Simulation summary

LAK run on Ge2ZrTiO6 [Fm-3m] (remark: doubtful) finished: hole mass (harmonic mean over directions) = 1.626 m_e
PBEsol run on magnesium chromite (MgCr2O4) [I4_1/amd] finished: hole mass (harmonic mean over directions) = 2.155 m_e, largest spin moment on one atom = 2.702 μB; vs experiment: ordered moment = 1.94 μB (for Cr, neutron diffraction)
r2SCAN run on Sr4ZrTi3O12 [Pmmm], at a pressure of 4 GPa finished: hole mass (harmonic mean over directions) = 1.278 m_e
r2SCAN run on Li4GeCO6 [C2], at a pressure of 16 GPa finished: hole mass (harmonic mean over directions) = 1.560 m_e
optB88-vdW run on MgSn3Cd2O6 [P4mm], at 4.5 GPa finished: hole mass (harmonic mean over directions) = 0.715 m_e
PBE run on B1 potassium bromide, at a pressure of 4 GPa finished: hole mass (harmonic mean over directions) = 1.080 m_e
WC run on TaPO5 [C2/c], using the VPO5 cell parameters (remark: doubtful) finished: hole mass (harmonic mean over directions) = 1.270 m_e
LDA run on Cd3PbS3Se [P3m1] finished: hole mass (harmonic mean over directions) = 0.395 m_e
LDA run on AuAlSe2 [Pmn2_1], +2.4% [100] uniaxial strain, lateral dimensions fixed finished: hole mass (harmonic mean over directions) = 0.238 m_e
r2SCAN run on BaSr2Hf3O9 [P-3m1], using the BaSr2Ti3O9 cell parameters (remark: doubtful) finished: hole mass (harmonic mean over directions) = 1.136 m_e
PBEsol run on Cd3ZnS2Se2 [Cmm2] finished: hole mass (harmonic mean over directions) = 0.226 m_e
revPBE run on HfZr3S8 [P-4m2] finished: hole mass (harmonic mean over directions) = 0.401 m_e